DFT results

| crystal | symmetry | functional | result | experimental value |
|---|---|---|---|---|
| SrIn2P2 | P6_3/mmc | HSE06 hybrid DFT | calculated smallest direct band-gap energy Eg,dir 0.94 eV | - |
| NaBa3N | P6_3/mmc | r2SCAN+rVV10 | density ρ 3.49 g/cm^3; energy relative to competing phases -23 meV/atom; cohesive energy (E_coh) 2.94 eV/atom; DOS at EF 0.68 per eV per atom | - |
| LiMnO2 | Pmmn | HSE06 hybrid DFT | cell volume per atom 9.2 A^3/atom | volume = 9.23 Å³/atom (diffraction) |
| ThRu3Be2 | P6/mmm | DFT (PBEsol) | density ρ 10.56 g/cm^3; DOS at EF 1.11 per eV per atom | - |
| KFeTe2 | C2/m | r2SCAN meta-GGA | magnetic moment per atom 0.00 μ_B/atom | - |
| CoMn2OsO6 | P2_1/c | r2SCAN+U | cell volume per atom 10.6 A^3/atom | - |
| MnSn(BO3)2 | R-3 | PBEsol+DMFT at 600 K | magnetic-ion contribution to the states at the poorer edge of that gap 0.0 % | - |
| Ca7Ge | Fm-3m | r2SCAN meta-GGA | magnetic moment per atom 0.00 μ_B/atom | - |
| MgMn6Ga2Ge4 | P6/mmm | r2SCAN meta-GGA | maximum local magnetic moment 3.25 μB; saturation magnetization 0.00 T; spin polarization ratio at the Fermi energy (absolute value) 0.0 %; magnetic energy difference ΔE = E_other − EFM (lowest-energy other order) -17 meV per magnetic atom | - |
| TiVO4 | P212121 | HSE06 hybrid DFT | cell volume per atom 8.9 A^3/atom | - |
| Bi2Th5S13 | P-3m1 | r2SCAN+rVV10 | density ρ 5.71 g/cm^3; energy relative to competing phases 171 meV/atom; cohesive energy (E_coh) 5.53 eV/atom | - |
| BeMnAl2O6 | Pmn2_1 | r2SCAN+U | formation energy per atom -2.85 eV/atom | - |